| compound | symmetry | method | remark | result | measured |
|---|---|---|---|---|---|
| columbite-type ZnV2O6 | - | a learned potential, quasi-harmonic to first order, on a structure that the potential relaxed and DFT didn't | - | thermal expansion along c at 300 K by a learned potential 5.1 10⁻⁶/K | - |
| BaNb2Si3O12 | P213 | DFT (r2SCAN) | - | net magnetic moment 0.00 μB/atom | - |
| kappa-Al2O3 | - | DFT (r2SCAN) | without LO-TO splitting | highest zone-center phonon frequency 920 cm-1 | Al2O3 (corundum, R-3c): highest zone-centre phonon = 751 cm⁻¹ (ceramic, Raman backscattering) |
| KScOsO6 | F-43m | r2SCAN, of the electrons alone, at long wavelengths | - | refractive index 2.485; birefringence 0.000 | - |